First-principles data

| compound | space group | theory | remark | formation enthalpy [eV per atom] | experimental value |
|---|---|---|---|---|---|
| CsInTe₂ | C2/c, #15 | BEEF-vdW | - | -0.8 | - |
| L12 LuPd₃ | - | HSE06+D3 | - | -1.1 | - |
| Ni3Sn-type LaAl3 | P63/mmc | revTPSS | - | -0.4 | formation enthalpy = -176 kJ/mol (powder, direct calorimetry) |
| Ti₅Ge₃ | P6₃/mcm, #193 | GGA-PBEsol | - | -0.8 | formation enthalpy = -558.4 kJ/mol (powder, 298 K, Knudsen effusion mass spectrometry) |
| cubic niobium monocarbide | - | GGA-PBEsol | - | -0.6 | formation enthalpy = -33 kcal/mol (NaCl type, 298 K) |
| iron trigallide | P4₂/mnm, #136 | r²SCANh | - | 0.0 | formation enthalpy = -99.2 kJ/mol (powder, 298 K, direct synthesis calorimetry) |
| NiAs-type manganese arsenide | - | r²SCAN | - | -0.4 | formation enthalpy = -59 kJ/mol (single crystal, 298.15 K) |
| bismuth oxyiodate | Pca2₁, #29 | optB86b-vdW | - | -0.9 | - |
| lithium trihydrogen selenite | Pc, #7 | optB88-vdW | - | -1.1 | formation enthalpy = -1371.7 kJ/mol (single crystal, 298.15 K, solution calorimetry) |
| C15 ZrZn₂ | Fd-3m, #227 | vdW-DF2 | - | -0.2 | formation enthalpy = -148 kJ/mol (298 K) |
| L12-ordered CrPt₃ | - | HSE06+D3 | - | -0.3 | - |
| Na2MoO4 | Fd-3m | SCAN | - | -2.3 | formation enthalpy = -1466 kJ/mol (298 K) |
| defect chalcopyrite ZnGa2Se4 | I-4 | revPBE+D3 | - | -0.6 | - |
| Rb₄Ge(P₂S₆)₂ | C2/c, #15 | BLYP | - | -0.7 | - |
| scandium chloride | R-3, #148 | B3LYP | it relaxed far from the starting structure | -2.4 | formation enthalpy = -925 kJ/mol (298 K) |
| double perovskite Ca₂InNbO₆ | - | GGA-PBE | - | -2.6 | - |